Calculated properties

Q: What does SCAN give for YScN2 (Pmmm)?
A: The volume is 13.0 Å³/atom.

Q: What does r2SCAN give for WHg₂TlF₆ (Immm)?
A: The volume is 21.7 Å³/atom.

Task: estimate the LDA result for HgTeSe₂ (C2/m) (remark: doubtful: it relaxed to a cell whose proportions differ from the given one's by over 8%).
Answer: volume 25.6 Å³/atom

Task: estimate the rVV10 result for WSTe (Pmma).
Answer: volume 22.6 Å³/atom

Q: What does PET-OMAD-S (machine-learned potential) give for Pb₂CdSeTe₂ (C2/m)?
A: The volume is 29.5 Å³/atom.

Task: estimate the r2SCAN result for HgAsP (R3m).
Answer: volume 26.0 Å³/atom

Task: estimate the r2SCAN+rVV10 result for Zr2SSe3 (Pmn21).
Answer: volume 25.4 Å³/atom

Q: What does r2SCAN give for IrRhZnAl (P4̄3m)?
A: The volume is 13.3 Å³/atom.

Q: What does PBEsol give for NiPtAl₄ (P4/mmm)?
A: The volume is 16.0 Å³/atom.

Task: estimate the r2SCAN result for Ba₄SnF₁₀ (I4/m).
Answer: volume 19.0 Å³/atom

Q: What does LDA give for MgPt₃O₈ (R3̄m)?
A: The volume is 11.3 Å³/atom.

Q: What does LDA give for ordered GaP₀.₅As₀.₅ (R3̄m)?
A: The volume is 21.5 Å³/atom.

Q: What does PET-OMat-S (machine-learned potential) give for FeOs₂RuAl₈ (Pm)?
A: The volume is 13.9 Å³/atom.

Task: estimate the PBEsol result for Ti2WCo (Cmmm).
Answer: volume 14.1 Å³/atom

Task: estimate the rev-vdW-DF2 result for Ge₄Zn₂O₄BrCl₃ (P1).
Answer: volume 18.0 Å³/atom

Q: What does rVV10 give for CaO4Cl2 (Ccce)?
A: The volume is 14.6 Å³/atom.
As measured, it has a volume of 14.84 Å³/atom (293 K, diffraction).